DFT results

According to DFT-HSE06, Ag2 Au1 Mg3 Pd6 (space group C2/m, #12) (+1.6% biaxial strain parallel to (001)) has an average volume per atom of 16.3 Å3/atom.
At the DFT-HSE06 level, Ir1 Pt1 Rh1 Ti1 (space group Pmmm, #47) (-1.5% axial strain in the [100] direction) shows an average volume per atom of 14.1 Å3/atom.
At the SevenNet-l3i5 (machine-learned potential) level, CuIr2Sn2 (space group C2/m) shows an average volume per atom of 18.5 Å3/atom.
According to DFT-PBEsol, Au5 Pd1 (space group Cmmm, #65) has an average volume per atom of 16.6 Å3/atom.
At the MACE-MPA-0 (machine-learned potential) level, ordered AlP0.75As0.25 (space group P-4m2, #115) (+2% biaxial strain parallel to (001)) shows an average volume per atom of 21.6 Å3/atom.
At the PET-MAD-S 1.6 (machine-learned potential) level, Au3 Cu1 (space group Pmm2, #25) shows an average volume per atom of 16.4 Å3/atom. In the lab, Au3 Cu1 (Pm-3m) shows a volume of 15.76 Å³/atom (diffraction).
According to r²SCAN+rVV10, AlB2-type HfB2 (space group P6/mmm) has an average volume per atom of 9.8 Å3/atom. Measurements on HfB2 (P6/mmm) find a volume of 9.90 Å³/atom (diffraction).
According to DFT-PBEsol, Au1 Cu1 Ge2 La2 Zn4 (space group Amm2, #38) has an average volume per atom of 18.9 Å3/atom.
According to r²SCAN+rVV10, Fe1 Nb5 (space group P4/mmm, #123) has an average volume per atom of 16.8 Å3/atom.
At the DFT-r2SCAN level, Al1 Au1 Ga2 Ge2 Sc3 (space group Amm2, #38) shows an average volume per atom of 17.9 Å3/atom.
At the DFT-PBEsol level, Cs2 Ge1 Hg1 Se4 (space group I-4, #82) shows an average volume per atom of 33.5 Å3/atom.
At the PET-OMat-S (machine-learned potential) level, Nb1 P2 Sb2 Ti3 (space group P3m1, #156) (-1.5% axial strain in the [0001] direction) shows an average volume per atom of 18.3 Å3/atom.
At the DFT-PBEsol level, Cu3 Ir4 (space group R3, #146) (under 10 GPa pressure) shows an average volume per atom of 12.6 Å3/atom.
At the DFT-PBEsol level, NaLiZnSeS (space group Cm) shows an average volume per atom of 19.2 Å3/atom.
At the AM05 level, Cd2Hg3STe4 (space group R3m) shows an average volume per atom of 33.0 Å3/atom.
At the DFT-r2SCAN level, ordered Ta2.5Nb0.5N5 (space group Amm2, #38) shows an average volume per atom of 12.8 Å3/atom.
According to DFT-r2SCAN, Ca1 Hf1 O6 Pb1 Zr1 (space group Cm, #8) has an average volume per atom of 13.5 Å3/atom.
According to PBEsol+D3, BaSr2Ca2Te5 (space group C2/m) has an average volume per atom of 34.6 Å3/atom.
According to HISS+SOC, La2 Rh1 Sc1 Zn2 (space group I4/mmm, #139) has an average volume per atom of 23.1 Å3/atom.
At the BEEF-vdW level, In1 Pt2 Sc1 (space group I-4m2, #119) shows an average volume per atom of 18.1 Å3/atom.
At the PET-MAD-S 1.6 (machine-learned potential) level, Ru2Rh4In5Ga (space group I4mm) shows an average volume per atom of 16.0 Å3/atom.
At the vdW-DF-C09 level, Y4Au3Li (space group P4/mmm) (+1.2% biaxial strain in the (001) plane) shows an average volume per atom of 22.6 Å3/atom.
According to rigid-ion Morse (force field), 2H delafossite CuAlO2 (-0.8% biaxial strain parallel to (10-10)) has an average volume per atom of 9.7 Å3/atom. In experiments on unstrained CuAlO2 (P63/mmc), the volume is 9.99 Å³/atom (diffraction).
At the MACE-MPA-0 (machine-learned potential) level, HfSnO (space group P3m1) (remark: doubtful: it relaxed to a cell whose proportions differ from the given one's by over 8%) shows an average volume per atom of 19.7 Å3/atom.